Computed values

crystal & space group & case & functional & volume [Å³ per atom] & experimental value \\
\hline
Cu3Sn & P63/mmc & - & r2SCAN+rVV10 & 13.9 & Cu3Sn (Cmcm): volume = 14.28 Å³/atom (293 K, diffraction) \\
tetragonal tungsten trioxide & P4/nmm & (100) in-plane biaxial strain of -1.2% & rev-vdW-DF2 & 13.7 & unstrained WO3 (P4/nmm): volume = 13.83 Å³/atom (diffraction) \\
tetragonal CaLa$_{2}$Pt$_{3}$ & P4/mmm & - & HSE06 hybrid DFT & 23.6 & - \\
orthorhombic LaSc$_{3}$ & Cmmm & - & BEEF-vdW & 27.1 & - \\
trigonal Mg$_{2}$PbS$_{3}$ & P-3m1 & - & PET-OMAD-S (machine-learned potential) & 20.1 & - \\
rhombohedral Ga$_{4}$Al$_{4}$NAs$_{7}$ & R3m & - & PET-OMat-S (machine-learned potential) & 22.1 & - \\
orthorhombic MnCo$_{4}$Al$_{2}$In & Pmmm & - & DFT (PBEsol) & 12.1 & - \\
tetragonal CaTaO$_{3}$ & P4/mbm & - & MACE-MPA-0 (machine-learned potential) & 12.7 & - \\
orthorhombic Al$_{4}$P$_{3}$Sb & Amm2 & -1.2% [100] uniaxial strain & r2SCAN meta-GGA & 22.4 & - \\
monoclinic Ga$_{6}$PN$_{3}$Sb$_{2}$ & Cm & - & SevenNet-0 (machine-learned potential) & 20.4 & - \\
trigonal ZrSn$_{2}$O$_{6}$ & P-31m & - & DFT (PBEsol) & 12.2 & - \\
tetragonal CdSiN$_{2}$ & I-42d & at 2 GPa & BLYP+D3(BJ) & 11.9 & - \\
hexagonal Mg$_{4}$SnC$_{2}$Sb & P-6m2 & - & HSE06 hybrid DFT & 18.1 & - \\
L10 AuCu & P4/mmm & - & rMS-RPBEl & 14.4 & volume = 14.39 Å³/atom (diffraction) \\
triclinic Ga$_{4}$In$_{2}$N$_{2}$Sb$_{3}$As & P1 & - & DFT (PBEsol) & 22.3 & - \\
hexagonal lithium monoboride & P6$_{3}$/mmc & - & HSEsol & 10.6 & - \\
monoclinic MgVI$_{3}$Br & C2/m & - & r2SCAN+D3(BJ) & 31.9 & - \\
rhombohedral cadmium oxide & R3m & +2% [0001] uniaxial strain & PET-OMat-S+D3(BJ) (machine-learned potential) & 16.8 & unstrained CdO (Fm-3m): volume = 12.94 Å³/atom (diffraction) \\
BaHfP2 & R-3m & - & r2SCAN+SOC & 24.5 & - \\
monoclinic PbGeO$_{4}$ & P2$_{1}$/c & - & HSE06 hybrid DFT & 10.4 & - \\
trigonal Sr$_{3}$OS$_{2}$ & P-3m1 & - & DFT (PBEsol) & 23.0 & - \\
InGa3AlSb5 & R3m & - & r2SCAN+D3(BJ) & 29.7 & - \\
tetragonal Sc$_{4}$HfTiIn$_{6}$ & I4/mmm & - & HISS & 21.6 & - \\
cubic Ir$_{2}$ZnGa & Fm-3m & - & HSE06 hybrid DFT & 13.6 & - \\